DFT results

MN15 run on Sr4SSe3 (R-3m) finished: calculated band-gap energy = 4.27 eV
LC-ωPBE run on rhombohedral Al₅In₂As₄Sb₃ (R3m) finished: calculated band-gap energy = 4.75 eV
DFT-HSE06 run on Ba2ZrPbO6 (Fm-3m), +1% uniaxial strain along [111], other dimensions held finished: calculated band-gap energy = 3.73 eV
TM run on Ir3RhIn4 (Im-3m) finished: calculated band-gap energy = 0.00 eV
AM05 run on AuS (C2/m), -2.25% biaxial strain in the (100) plane finished: calculated band-gap energy = 0.79 eV
DD-RSH-CAM run on monoclinic Cd₅MgS₄Te₂ (Cm) finished: calculated band-gap energy = 2.08 eV
GW (G0W0 from r2SCAN) run on monoclinic CuAuCs₄As₂ (C2/m) finished: calculated band-gap energy = 1.66 eV
TASK run on rhombohedral Sc₂NiSiO₆ (R3̄) finished: calculated band-gap energy = 2.64 eV
DFT (LDA) run on Ca3Al2Te6 (R3), -1% biaxial strain in the (0001) plane finished: calculated band-gap energy = 1.02 eV
HSE12s run on orthorhombic Al₃GaN₃P (Amm2), at p = 3 GPa finished: calculated band-gap energy = 0.32 eV
PBEsol+SOC run on tetragonal NiAg₂W (P4/mmm) finished: calculated band-gap energy = 0.00 eV
DFT (LDA) run on orthorhombic InAu₂Ag₂La (Imm2) finished: calculated band-gap energy = 0.00 eV
DFT-HSE06 run on monoclinic InK₂CsCl₄ (P2/m), cell parameters taken from RbK₂InCl₄ finished: calculated band-gap energy = 4.28 eV
DFT-HSE06 run on orthorhombic Rb₂P₅N (Fmmm) finished: calculated band-gap energy = 1.29 eV
DFT-HSE06 run on Si (C2/m), +2% uniaxial strain along [100], other dimensions held finished: calculated band-gap energy = 0.92 eV [expt.: unstrained Si (phase not stated): band gap 1.17 eV (near 0 K)]
r2SCAN+D3(BJ)-ATM run on orthorhombic GeCu₂O₄ (Fddd), ε_biax = -1% in the (110) plane finished: calculated band-gap energy = 0.90 eV
DFT-HSE06 run on tetragonal Cu₂CdGeSe₄ (copper cadmium germanium selenide) (I4̄2m), cell parameters taken from Cu₂CdSnSe₄ finished: calculated band-gap energy = 0.70 eV [expt.: unstrained Cu2CdGeSe4 (I-42m): band gap 1.29 eV (300 K)]
HSE12 run on 4H-stannic selenide (P6₃mc) finished: calculated band-gap energy = 1.31 eV [expt.: SnSe2 (P-3m1): band gap 1.05 eV (approximate value)]
HISS run on orthorhombic SnNi₂Zr₂ (Cmmm), ε_biax = +1.5% in the (010) plane finished: calculated band-gap energy = 0.00 eV
LAK run on tetragonal Ga₅FeHf (P4/mmm), [100] axis strained uniaxially by -2.4% finished: calculated band-gap energy = 0.00 eV
DFT-HSE06 run on wurtzite gallium mononitride (P6₃mc), [11̄00] axis strained uniaxially by -2.4% finished: calculated band-gap energy = 3.14 eV [expt.: unstrained GaN (wurtzite, P63mc): band gap 3.42 eV]
evGW@r2SCAN run on triclinic BiAg₂NaBrCl₅ (P1) finished: calculated band-gap energy = 5.16 eV
DFT-HSE06 run on LiVCoAl (F-43m), -1.2% biaxial strain in the (001) plane finished: calculated band-gap energy = 0.84 eV
DFT-HSE06 run on Ti2AlC MAX phase (P63/mmc) finished: calculated band-gap energy = 0.00 eV [expt.: band gap 0 eV (MAX phase, a metal, no gap)]
DFT-HSE06 run on HfTiGe4 (Amm2), -2.4% biaxial strain in the (001) plane finished: calculated band-gap energy = 0.00 eV
DD-PBE0 run on zincblende aluminium antimonide finished: calculated band-gap energy = 1.69 eV [expt.: band gap 1.62 eV (zincblende)]
DFT-HSE06 run on cubic Li₃PS₄ (lithium tetrathiophosphate) (P4̄3m) finished: calculated band-gap energy = 2.50 eV
HISS run on cubic RuAl (ruthenium monoaluminide) (P2₁3) finished: calculated band-gap energy = 0.00 eV [expt.: RuAl (Pm-3m): band gap 0 eV (metallic, no gap)]
DFT-HSE06 run on tetragonal VTlBa₂O₆ (I4/m) (remark: doubtful) finished: calculated band-gap energy = 2.60 eV
GW (G0W0 from HSE06) run on Ga2Sc2AlN5 (R3m), at 12 GPa finished: calculated band-gap energy = 1.94 eV
HISS run on MgGeO3 (P21/m), +3.6% biaxial strain in the (001) plane finished: calculated band-gap energy = 5.92 eV [expt.: unstrained MgGeO3 (Pbca): optical gap 5.68 eV (polycrystal, 295 K, diffuse reflectance)]
evGW0@r2SCAN run on cubic IrPS (P2₁3), +3.6% uniaxial deformation along [001], cell otherwise fixed finished: calculated band-gap energy = 2.30 eV